DFT results

Y$_{3}$GaSe$_{2}$ [Immm, no. 71], (001) plane strained biaxially by +2%
functional: HSE03
mean density of states in a window of roughly ±0.2 eV centred on E$_{F}$: 0.183 states/eV per atom
strain energy per atom: 7.978 meV/atom
avg. in-plane stress (+ = tension): 2.542 GPa

Ta$_{2}$O$_{5}$ [Cmmm, no. 65], (010) plane strained biaxially by +0.8%
functional: GGA-PBEsol
remark: without LO-TO splitting
highest-frequency Γ mode without LO–TO splitting: 846 cm^-1

YCs2BiSeS3 [Pm]
functional: r²SCAN
average of the 6 shortest interatomic distances from the Cs site: 3.517 Å

Ta4NbN5 [P-6m2]
functional: SevenNet-l3i5 (machine-learned potential)
mean atomic volume: 11.0 Å3/atom

ordered In$_{0.5}$Al$_{0.5}$N [P3m1, no. 156], at a pressure of 7.5 GPa
functional: WC
calculated bandgap energy: 1.04 eV
observed: In0.5Al0.5N (alloy, wurtzite, P63mc): optical gap 2.56 eV (film, sputtered on sapphire, degenerate n-type 10^20-10^21 cm-3, Burstein-Moss shifted)

ordered Mg$_{0.2}$Hg$_{0.8}$S$_{0.2}$Te$_{0.8}$ [Imm2, no. 44]
functional: N12
E$_{form}$: -0.27 eV/atom

K$_{2}$RuO$_{2}$Cl$_{4}$ [I4/mmm, no. 139]
functional: r2SCAN+D3(BJ)
mean atomic volume: 22.7 Å3/atom

TeAsCl [P6$_{3}$mc, no. 186]
functional: GAM
one-third of the trace of the high-frequency dielectric tensor: 10.48
long-wavelength refractive index n$_{∞}$ averaged over polarisation directions: 3.237

beta-SrCN$_{2}$ [R$\bar{3}$m, no. 166], under +5.4% shear between [11$\bar{2}$0] and [0001]
functional: BEEF-vdW
calculated direct band gap: 4.174 eV

ordered Si$_{0.5}$Ge$_{0.5}$ [P2$_{1}$, no. 4]
functional: r²SCAN
mean atomic volume: 19.5 Å3/atom

Mg$_{2}$GaSi [Amm2, no. 38]
functional: GGA-PBEsol
mean atomic volume: 19.1 Å3/atom

LiC$_{2}$S$_{2}$ [C2/m, no. 12]
functional: r²SCAN
remark: without LO-TO splitting
highest-frequency Γ mode without LO–TO splitting: 1486 cm^-1

ordered In$_{0.5}$Ga$_{0.25}$Al$_{0.25}$N [P$\bar{4}$2m, no. 111]
functional: r²SCAN
lattice constant a: 4.691 Å
c: 4.762 Å
density ρ: 6.059 g/cm^3
average nearest-neighbor distance: 1.980 Å
smallest first-neighbour distance of aluminum: 1.914 Å
maximum distance from Al to its first-shell neighbors: 1.914 Å

BaSrBi2O2Te3 [Cm]
functional: HSE
frequency of the lowest Γ-point optical mode (negative values denote imaginary frequencies): 40.76 cm^-1

Zn4STe3 [R3m]
functional: evGW0@r2SCAN
calculated direct band gap: 1.712 eV

Al5P4As [I-4m2], -2.4% uniaxial strain along [100]
functional: MS-B86bl
mean atomic volume: 21.1 Å3/atom

Zn8SeTe7 [P3m1]
functional: r²SCAN
frequency of the lowest Γ-point optical mode (negative values denote imaginary frequencies): 21.36 cm^-1

VPt$_{3}$ [Fmmm, no. 69]
functional: AM05
mean density of states in a window of roughly ±0.4 eV centred on E$_{F}$: 0.982 states/eV per atom
spin polarisation near the Fermi level: 17.39 %
largest single-site spin moment (m$_{max}$): 0.532 μ_B
observed: VPt3 (phase not stated): ordered moment 1 μB (for V, 1.7 K, atomically ordered)

ordered In$_{0.4}$Al$_{0.6}$As [R3m, no. 160]
functional: revTPSS
calculated direct band gap: 0.928 eV

Rb4ZnP2 [R-3m]
functional: r2SCAN+SOC
E$_{form}$: -0.50 eV/atom

AlIn$_{2}$Se$_{2}$S$_{2}$ [C2/m, no. 12]
functional: GGA-PBEsol
mean density of states in a window of roughly ±0.2 eV centred on E$_{F}$: 0.215 states/eV per atom

BaCu$_{2}$HfSe$_{4}$ [I222, no. 23]
functional: r²SCAN
calculated bandgap energy: 1.52 eV

ordered Sn$_{0.125}$Ge$_{0.25}$Si$_{0.625}$ [Pmm2, no. 25]
functional: PET-OMat-S (machine-learned potential)
mean atomic volume: 22.9 Å3/atom

β-ZrSi [Cmcm], +1.2% uniaxial strain along [010]
functional: HISS
frequency of the lowest Γ-point optical mode (negative values denote imaginary frequencies): 167.2 cm^-1

Pd2Tl3 [P-3m1]
functional: HSE12s
mean atomic volume: 22.1 Å3/atom

Ag2GeS3 [Cc], +0.5% biaxial strain in the (010) plane
functional: r²SCAN
mean atomic volume: 22.3 Å3/atom
observed: unstrained Ag2GeS3 (Cmc21): volume 22.06 Å³/atom (diffraction)

ordered FrNaTe$_{0.5}$Se$_{0.5}$ [Imma, no. 74]
functional: HSE
calculated bandgap energy: 2.41 eV

CdSnGeZnS4 [Pm]
functional: r²SCAN
average first-shell bond length around the S site: 2.525 Å

Mg2SbN [R-3m]
functional: SCAN+rVV10
mean density of states in a window of roughly ±0.2 eV centred on E$_{F}$: 0.121 states/eV per atom

Cd6ZnS2Se5 [R3m]
functional: Stillinger-Weber (force field)
bulk elastic modulus: 58 GPa

AgTaNbMo$_{3}$ [Cmm2, no. 35]
functional: HSE
mean density of states in a window of roughly ±0.2 eV centred on E$_{F}$: 0.623 states/eV per atom

YNiRh [P-6m2], on the lattice of YNiCu
functional: BEEF-vdW
total magnetic moment per atom: 0.00 μB per atom